First-principles data

NbO (Pm-3m) by GGA-PBEsol => average volume per atom 12 Å^3/atom [experimental value: volume = 12.44 Å³/atom (diffraction)]
MnAu5Cu6 (Immm) by GGA-PBEsol => compression modulus 165 GPa
Pd8AuSn6 (R-3), Zn substituting for Pd (12-fold site), 1 in 16 by PET-OMat-S (machine-learned potential) => ΔE_sub -0.2 eV
Ni3Fe (P63/mmc) by GGA-PBEsol => magnetic moment 1.2 μ_B/atom [experimental value: Fe0.25Ni0.75 (Pm-3m): saturation moment per atom = 1.22 μB (single crystal, 300 K, atomically ordered, volume magnetization)]
Ag3Cu (0001) (P63/mmc), film 9.1 angstroms in thickness by PET-OMAD-S (machine-learned potential) => surface energy γ 1.1 J/m²
GeSb2Se2Te2 (10-11) (R-3m), film 3.5 angstroms in thickness by r²SCAN (remark: doubtful) => density of electronic states g(E) within roughly 0.2 eV on either side of the Fermi level 0.407 states/eV per atom
Ag3Zn3In (P63/m), (0001) surface, 9.3 Å film by GGA-PBEsol => workfunction 4.5 eV
MnAg3Se4 (I-42m), substitutional Re on the Mn site (ReMn), 1-in-4 replacement by MS1 => density of electronic states g(E) within roughly 0.4 eV on either side of the Fermi level 0.450 states/eV per atom, spin polarization near the Fermi level 43.73 %, net spin magnetisation per cell 8.132 Bohr magnetons, largest on-site spin moment 3.758 Bohr magnetons
Sr3PdP4 (Immm) by HSE (remark: doubtful: it includes the strain energy of another functional's geometry) => formation energy per atom -1.0 eV per atom
Ta5V5Ge6 (Amm2), substitutional Ga on the Ge site (Ga(Ge)) (site 2 of 4), 1-in-12 replacement by HSE12s => density of electronic states g(E) within roughly 0.4 eV on either side of the Fermi level 0.393 states/eV per atom
orthorhombic LaTiO3 (100) (Pnma), film 11.2 angstroms in thickness by HISS => theoretical E_gap 0.0 eV [experimental value: bulk LaTiO3 (orthorhombic perovskite, Pbnm, Pnma): band gap = 0.2 eV]
Cd2ZnS3 (Cm), neutral Zn vacancy (VZn) (site 2 of 2), 36-atom host supercell by r²SCAN => mean outward displacement of first-shell atoms from the defect site 0.083 angstrom, largest displacement of a host atom 0.171 angstrom
CdHg3Te4 (R3m), neutral H interstitial, 32-atom cell by r²SCAN => largest displacement of a host atom 0.789 angstrom
TaW (Fd-3m) by r2SCAN+SOC => density of electronic states g(E) within roughly 0.2 eV on either side of the Fermi level 0.749 states/eV per atom, average band velocity magnitude at E_F 6.318 10⁵ m/s
V6PtIn (Pm-3), neutral In vacancy (Vac(In)), vs. pure elements, 32 atoms/cell by PET-OMat-S (machine-learned potential) => formation enthalpy 2.1 eV
TaWS4 (Pmmn), sheet, 1L by HSE06+D3(BJ) => workfunction 6.1 eV